Y2C (R-3m): theory against experiment

Volume: calculated: PET-MAD-S 1.6 (machine-learned potential) 23.53 Å³/atom; MS0 23.2 Å³/atom; CHGNet 0.3.0 (machine-learned potential) 23.71 Å³/atom; PBEsol 22.31 Å³/atom; vdW-DF3-opt2 22.41 Å³/atom; vdW-DF-cx+U 22.34 Å³/atom; HISS 23.05 Å³/atom; PET-OMat-S (machine-learned potential) 22.9 Å³/atom; LDA 21.65 Å³/atom; PBE 23.02 Å³/atom; HSE06 23.06 Å³/atom; PW91 22.99 Å³/atom; PET-OMAD-S (machine-learned potential) 22.24 Å³/atom; r2SCAN 23.16 Å³/atom | lab: 22.71 Å³/atom (diffraction)
Band gap: calculated: MS0 0.00 eV; PW91 0.00 eV; PBEsol 0.00 eV; PBE 0.00 eV; LDA (VWN) 0.00 eV; PBEsol+SOC 0.00 eV; r2SCAN 0.00 eV; HISS 0.00 eV; HSE06 0.00 eV; LDA 0.00 eV; vdW-DF-cx+U 0.00 eV | lab: 0 eV (metallic, no gap)
Lattice constant c: calculated: PBEsol 18.27 Å | lab: 17.96 Å (CdCl2 type, rhombohedral); 17.964 Å (diffraction); 17.965 Å